DFT results

fcc Ta was studied in spline MEAM (force field), where its volume equals 19.5 A^3/atom. Measurements on Ta (P-421m) find a volume of 18.41 Å³/atom (diffraction). HfCs₂ClBr₅ (I4mm, no. 107) was studied in DFT (r2SCAN), where its volume equals 35.9 A^3/atom. RuCo₂Nb₃Si₃ (P3m1, no. 156) was studied in SevenNet-l3i5 (machine-learned potential), where its volume equals 15.8 A^3/atom. Within GFN1-xTB (tight binding), Al₃GaP₂As₂ (Amm2, no. 38) is found to have a volume of 21.8 A^3/atom. Within DFT-PBEsol, Cd2SnGeP3As (Pc) is found to have a volume of 24.5 A^3/atom. Within r²SCAN+SOC, MoB (I4₁/amd, no. 141) is found to have a volume of 10.3 A^3/atom. In the lab, it shows a volume of 10.23 Å³/atom (diffraction). Hf2CN (Pmm2) was studied in DFT (r2SCAN), where its volume equals 12.0 A^3/atom. Within DFT (r2SCAN), Ru7Pt (Fmm2) (-2% uniaxial strain along [010]) is found to have a volume of 13.6 A^3/atom. Within MACE-MPA-0 (machine-learned potential), cubic Laves phase Rh₂Eu (under biaxial strain of -1.2% in the (001) plane) is found to have a volume of 18.5 A^3/atom. In the lab, unstrained Rh2Eu (Fd-3m) shows a volume of 17.73 Å³/atom (diffraction). AlCu₂BS₄ (Fmm2, no. 42) was studied in DFT (r2SCAN), where its volume equals 16.1 A^3/atom. Within PET-OMAD-S+D3(BJ) (machine-learned potential), ScInSe3 (R3m) is found to have a volume of 24.5 A^3/atom. PtSn₂VS₈ (P3̄m1, no. 164) was studied in r²SCAN+rVV10, where its volume equals 20.8 A^3/atom. PdAu2In (P3m1) was studied in DFT (r2SCAN), where its volume equals 18.2 A^3/atom. AlFe₄Si₃ (P4/mmm, no. 123) was studied in MACE-MPA-0 (machine-learned potential), where its volume equals 10.5 A^3/atom. Within r²SCAN-L, SnGeSeTe (Pmmm, no. 47) (at 4 GPa) is found to have a volume of 25.7 A^3/atom. InCu₂TlCl₆ (R3̄, no. 148) (uniaxial strain ε = -0.75% along [112̄0]) was studied in PET-OMat-S (machine-learned potential), where its volume equals 28.7 A^3/atom. Within hybrid DFT (HSE06), CdSrRb₂Sb₂ (P4̄m2, no. 115) is found to have a volume of 39.4 A^3/atom. Na₂TeF₆ (P3̄1c, no. 163) was studied in DFT (r2SCAN), where its volume equals 14.7 A^3/atom. Within DFT (r2SCAN), VNbTaO6 (P42nm) (no spin) is found to have a volume of 11.2 A^3/atom. UNa₂O₃ (C2/m, no. 12) was studied in DFT (r2SCAN), where its volume equals 14.2 A^3/atom. Within MACE-MPA-0 (machine-learned potential), CdZn₃Pt₄Hf₄ (P1̄, no. 2) (under biaxial strain of -1.2% in the (010) plane) is found to have a volume of 17.4 A^3/atom. Within HSEsol, PtRu₃Zr₂Si₂Ge (Amm2, no. 38) is found to have a volume of 14.9 A^3/atom. VNi5 (Cmmm) was studied in DFT (r2SCAN), where its volume equals 10.7 A^3/atom. Within PET-MAD-S 1.6+D3(BJ) (machine-learned potential), Li4HF3 (Pm-3m) (+1.5% uniaxial strain along [111]) is found to have a volume of 7.9 A^3/atom.